First-principles data

Task: estimate the HSEsol result for the (10$\bar{1}$0) surface of GdLa$_{2}$O$_{3}$ in P$\bar{3}$m1 (6.1 Å thick layer).
Answer: electron work function 3.14 eV

Task: estimate the HISS result for the (010) surface of Na$_{2}$CN$_{2}$ in C2/m (19.8 Å thick layer).
Answer: valence band maximum below the vacuum level 5.47 eV

Q: What does PBEsol+DMFT give for CaCo$_{2}$B$_{2}$N in I4/mmm?
A: The largest local d moment surviving at long times in the paramagnet is 0.302 μB and the highest instantaneous on-site magnetic moment of the d electrons is 1.433 μB.

Task: estimate the DFT-r2SCAN result for the (110) surface of B2 ScPt (9.2 Å thick layer).
Answer: surface energy 1.21 J/m2

Task: estimate the DFT-r2SCAN result for a Vac$_\text{Ta}$[0] center in TaV$_{2}$Ru in F$\bar{4}$3m (32-site supercell, all Δμ = 0 relative to the elemental phases).
Answer: E$_{f}$ 3.64 eV

Q: What does HSEsol give for the (10$\bar{1}$0) surface of Sr$_{2}$PtIn$_{6}$ in P$\bar{3}$m1 (17.1 Å thick layer)?
A: The electron work function is 3.15 eV.

Task: estimate the DFT-HSE06 result for a Ge$_\text{Sb}$ center (site 4 of 4) in In$_{5}$Al$_{3}$As$_{4}$Sb$_{4}$ in R3m (1 in every 12 substituted) (remark: doubtful: it includes the strain energy of another functional's geometry).
Answer: substitutional energy 1.07 eV

Q: What does HISS give for the (100) surface of ordered Mg$_{0.5}$Zn$_{0.5}$Te in Pna2$_{1}$ (11.4 Å thick layer)?
A: The computed smallest direct gap is 3.291 eV.

Task: estimate the DFT (LDA) result for the (311) surface of Cu3Au-type Ni$_{3}$In (6.7 Å thick layer) (remark: doubtful).
Answer: electron work function 4.61 eV

Task: estimate the vdW-DF-cx result for the (11$\bar{2}$0) surface of BaPdO$_{3}$ in P6$_{3}$mc (11.3 Å thick layer) (remark: doubtful: it includes the strain energy of another functional's geometry).
Answer: surface energy 0.90 J/m2

Q: What does optB88-vdW give for ScNbAs in P4/nmm?
A: The DOS near E$_{F}$ (about ±0.4 eV) is 0.670 states/eV per atom.

Task: estimate the r²SCAN+rVV10 result for Zr$_{2}$N$_{2}$O in I4/mmm.
Answer: average volume per atom 17.7 Å³/atom

Q: What does DFT-HSE06 give for Na2O in P42/mnm?
A: The average volume per atom is 16.5 Å³/atom.
Experimentally, Na2O (Fm-3m) has a volume of 14.25 Å³/atom (diffraction).

Q: What does DFT-r2SCAN give for a Bi$_\text{P}$[0] center in Sc$_{4}$PAsBi$_{2}$ in P2/m (32-atom host supercell)?
A: The avg. 1NN radial relaxation around the defect (+ outward, − inward) is 0.182 Å and the largest displacement of a host atom is 0.195 Å.

Task: estimate the DFT-PBEsol result for the (11$\bar{2}$0) surface of La$_{2}$AuZnSi$_{2}$ in P$\bar{6}$m2 (8.5 Å thick layer).
Answer: surface energy 1.34 J/m2

Q: What does DFT-HSE06 give for a Co$_\text{Au}$[0] center (next to 7 Al) in CoAu$_{3}$Al$_{6}$ in P3m1 (40-site supercell, all Δμ = 0 relative to the elemental phases) (remark: doubtful: it includes the strain energy of another functional's geometry)?
A: The E$_{f}$ is -0.30 eV.

Task: estimate the DFT-PBEsol result for the (010) surface of Co$_{2}$Ag$_{3}$Al$_{3}$ in Cm (4.3 Å thick layer).
Answer: mean nearest-neighbour distance 2.460 Å, slab thickness d between the centres of the outermost atoms 3.317 Å and minimum atomic pair distance r$_{min}$ 2.113 Å

Task: estimate the BEEF-vdW result for Zn substituting for Pd (next to 8 Ni and 4 Pd) in PtPd3Ni4 in C2/m (1 in 12).
Answer: DOS near E$_{F}$ (about ±0.4 eV) 1.422 states/eV per atom, total spin magnetic moment of the cell 15.14 μB and largest on-site spin moment 0.749 μB

Task: estimate the MACE-MPA-0 (machine-learned potential) result for Sc$_{5}$Ni$_{4}$Zn in P4/mmm.
Answer: average volume per atom 16.5 Å³/atom

Q: What does LAK give for the (100) surface of Rb$_{2}$AgAuH$_{6}$ in I4/mmm (8.7 Å thick layer)?
A: The electron affinity is 1.99 eV.

Q: What does DFT-PBEsol give for Ag$_{2}$CuAsS$_{4}$ in I$\bar{4}$?
A: The computed energy of the lowest unoccupied state relative to the highest occupied state is 0.109 eV.

Task: estimate the r²SCAN+rVV10 result for the (001) surface of VB$_{3}$ in C2/m (16.5 Å thick layer).
Answer: surface energy 3.98 J/m2

Task: estimate the DFT (LDA) result for TaW$_{3}$Mo$_{2}$N$_{6}$ in P3m1.
Answer: DOS near E$_{F}$ (about ±0.4 eV) 0.665 states/eV per atom

Q: What does SCAN give for a Bi$_\text{Zr}$ center in a sheet of HfZrS$_{2}$Se$_{2}$ (with 25% bismuth)?
A: The computed largest energy gap near the Fermi level is 1.490 eV and the computed energy of the lowest unoccupied state relative to the highest occupied state is 0.000 eV.

Q: What does rMS-RPBEl give for a Pb$_\text{Ir}$ center in IrCuAl$_{2}$ in Cmme (1 in every 8 substituted)?
A: The DOS near E$_{F}$ (about ±0.4 eV) is 0.277 states/eV per atom.

Task: estimate the DFT-PBEsol result for the (10$\bar{1}$0) surface of HfMoAs in P$\bar{6}$2m (12.2 Å thick layer).
Answer: electron work function 4.06 eV

Q: What does HISS give for Pt7Cu in Fm-3m?
A: The DOS near E$_{F}$ (about ±0.4 eV) is 0.776 states/eV per atom.

Task: estimate the DFT-HSE06 result for the (110) surface of NbPdGa in I4mm (6.1 Å thick layer).
Answer: DOS near E$_{F}$ (about ±0.2 eV) 0.341 states/eV per atom

Task: estimate the HSEsol result for the (110) surface of Zr$_{2}$TiAl in Fm$\bar{3}$m (4.8 Å thick layer).
Answer: electron work function 3.68 eV

Q: What does DFT-PBEsol give for the (11$\bar{2}$0) surface of Rh$_{2}$CoAl in P3m1 (6.7 Å thick layer)?
A: The total magnetic moment per atom is 0.40 μB per atom.

Q: What does DFT-r2SCAN give for Hf substituting for Sc (site 2 of 2) in MgSc4Ag5 in P4/mmm (1 in 16)?
A: The a-axis length is 3.395 Å, the c-axis length is 17.01 Å, the average bond length at the dopant site (8 nearest neighbors) is 2.906 Å and the change in average atomic volume is 0.021 %.

Task: estimate the vdW-DF3-opt1 result for the (010) surface of Y$_{2}$CuAl$_{3}$ in Cm (11.1 Å thick layer).
Answer: electron work function 3.99 eV